DFT results

* FeIrO4 (I41md): HSE theoretical least direct gap 0.71 eV
* tetragonal BaNb₂O₇Rb₂ (I4/mmm, no. 139): r²SCAN theoretical least direct gap 2.30 eV
* monoclinic LaO₈RbW₂ (C2/m, no. 12): HSE theoretical least direct gap 5.29 eV, density 6.77 g/cm³, energy above competing phases -28 meV/atom
* cubic B₃Ca₄N₆Na (Im3̄m, no. 229): HSE theoretical least direct gap 3.95 eV
* Sn3SiO5 (Cc): HSE theoretical least direct gap 2.74 eV, theoretical band gap with spin-orbit coupling 2.44 eV
* orthorhombic DyLaO₃ (Pnma, no. 62): HSE (remark: 4f levels left out) theoretical least direct gap 6.30 eV
* trigonal NiO₆SrTe (P312, no. 149): HSE theoretical least direct gap 3.29 eV
* ErSiO (R-3m): HSE (remark: 4f levels left out) theoretical least direct gap 1.61 eV, theoretical band gap with spin-orbit coupling 1.21 eV
* Cs6MgO4 (P63mc): HSE theoretical least direct gap 2.80 eV
* orthorhombic CuHfKS₃ (Cmcm, no. 63): HSE theoretical least direct gap 1.68 eV, theoretical band gap with spin-orbit coupling 1.64 eV [experimental value: optical gap = 1.7 eV (roughly, at an unstated temperature, by diffuse reflectance, on a powder), band gap = 1.7 eV (powder, diffuse reflectance)]
* tetragonal Al₂MoO₆ (P4₂/mnm, no. 136): HSE theoretical least direct gap 2.21 eV, theoretical band gap with spin-orbit coupling 2.21 eV
* cubic Cu₃LiSe₄Ti (P4̄3m, no. 215): HSE theoretical least direct gap 2.68 eV, theoretical band gap with spin-orbit coupling 2.16 eV [experimental value: band gap = 1.86 eV (powder, diffuse reflectance)]